Computed values

formula, symmetry, case, functional, remark, result, experiment
TlSe-type In₀.₅Ga₀.₅Se, No. 140, "(110) biaxial strain, ε = +0.75%", DFT-PBEsol, -, calculated band gap 0.0 eV, -
AlCu, P4/mmm, -0.75% uniaxial strain along [110], PET-OMat-S (machine-learned potential), -, volume 13 Å³ per atom, unstrained AlCu (C2/m): volume 14.03 Å³/atom (diffraction)
Ca₂Sc₂CAs₂, No. 187, -, DFT-PBE, -, volume 24 Å³ per atom, -
GeHf₅N₈, No. 6, -, DFT-r2SCAN, doubtful, hole mass (harmonic mean over directions) 1.681 m_e, -